PBEsol+D3(BJ) run on CsCl-type NpSe finished: V/N = 19.8 Å³ per atom
EAM (force field) run on AgCu7 in No. 187, pressurized to 9 GPa finished: V/N = 13.0 Å³ per atom
PET-OMat-S (machine-learned potential) run on Ca3ZnO in Pm-3m finished: V/N = 22.8 Å³ per atom
PBEsol+D3 run on cubic KCdF3 in No. 221 finished: V/N = 16.5 Å³ per atom; vs experiment: KCdF3 (Pnma): volume 16.13 Å³/atom (diffraction)
CHGNet 0.3.0 (machine-learned potential) run on LaNi in No. 63, (001) biaxial strain, ε = -2% finished: V/N = 22.7 Å³ per atom
PBEsol run on V5Pd in No. 12, (001) biaxial strain, ε = -2.25% finished: V/N = 12.9 Å³ per atom
PBEsol run on Al2B2P3N in No. 156 finished: V/N = 13.2 Å³ per atom
r²SCAN+D3(BJ)-ATM run on Ag2IrCl6 in No. 148 finished: V/N = 22.6 Å³ per atom
rev-vdW-DF2 run on S in No. 139 finished: V/N = 22.2 Å³ per atom; vs experiment: S (Fddd): volume 25.76 Å³/atom (298 K, diffraction)
vdW-DF2 run on Cr2Rh2C in No. 166 finished: V/N = 12.3 Å³ per atom
HSE06 run on Be2Pb2SSe3 in No. 156 finished: V/N = 25.0 Å³ per atom
r²SCAN run on CaAg6Pb2 in No. 123 finished: V/N = 22.2 Å³ per atom
PBEsol run on MnRh2Cd4 in No. 123 finished: V/N = 17.9 Å³ per atom
PBEsol run on RuRh2In3 in No. 139, ordered I4/mmm structure with 67% unlike-atom pairs finished: V/N = 16.2 Å³ per atom
MS0 run on HfZr2Mn3 in P-3m1, no spin finished: V/N = 15.7 Å³ per atom
r²SCAN+SOC run on Hf4Zr4Mo3WIr4 in No. 215, (001) biaxial strain, ε = +1.5% finished: V/N = 18.0 Å³ per atom
PET-OMat-S (machine-learned potential) run on GaCoF6 in No. 148 finished: V/N = 12.5 Å³ per atom
HSE06 run on Ti4SnSiN2 in No. 187 finished: V/N = 13.1 Å³ per atom
PBEsol run on Hf3ZrS8 in No. 47 finished: V/N = 19.3 Å³ per atom
SevenNet-0 (machine-learned potential) run on Ag2HgSiSTe3 in Cm finished: V/N = 30.3 Å³ per atom
PET-MAD-S 1.6 (machine-learned potential) run on NaBi2S3F in No. 11 finished: V/N = 23.2 Å³ per atom
r²SCAN-L run on AlB2-type TaB2 finished: V/N = 9.2 Å³ per atom; vs experiment: volume 8.93 Å³/atom (diffraction)
r²SCAN run on BeFe2Si in No. 123 finished: V/N = 9.5 Å³ per atom
r²SCAN run on La4BiSe2S in No. 69 finished: V/N = 29.9 Å³ per atom